First-principles data

| Compound | Symmetry | Case | Functional | Average volume per atom [A^3/atom] | expt. |
|---|---|---|---|---|---|
| Ca$_{4}$TeSe$_{3}$ | R$\bar{3}$m, #166 | - | PET-OMat-S+D3(BJ) (machine-learned potential) | 26.7 | - |
| silver aluminum disulfide | P3m1, #156 | +1% biaxial strain in the (10-10) plane | SCAN+rVV10 | 18.3 | unstrained AgAlS2 (P3m1): volume = 18.14 Å³/atom (diffraction) |
| Ba$_{3}$Pt$_{3}$Al$_{2}$ZnIn$_{3}$ | Cm, #8 | - | r²SCAN | 26.8 | - |
| Zn$_{3}$SSe$_{2}$ | I$\bar{4}$m2, #119 | - | PBEsol+D3(BJ) | 20.6 | - |
| Mg$_{2}$Sb$_{2}$Se$_{3}$SI$_{2}$ | Cm, #8 | - | r²SCAN | 27.7 | - |
| Sn$_{2}$GeSi | R3m, #160 | +3% biaxial strain in the (0001) plane | GGA-PBEsol | 28.9 | - |
| In$_{2}$GaAlP$_{4}$ | Pm, #6 | - | HSE | 23.0 | - |
| Cu | Fm-3m | +0.5% biaxial strain in the (110) plane | GGA-PBEsol | 11.4 | unstrained Cu (Fm-3m): volume = 11.81 Å³/atom (diffraction) |
| 2H-YCuO$_{2}$ | P6$_{3}$/mmc, #194 | - | PET-OMAD-S (machine-learned potential) | 15.0 | - |
| cubic indium(III) nitride | - | -3% biaxial strain in the (110) plane | GFN1-xTB (tight binding) | 16.8 | unstrained InN (P63mc): volume = 15.39 Å³/atom (diffraction) |
| Pb$_{2}$ZnSSe$_{2}$ | Imm2, #44 | - | TM | 24.3 | - |
| Y$_{2}$RuNi | P4/mmm, #123 | - | HSE12 | 19.3 | - |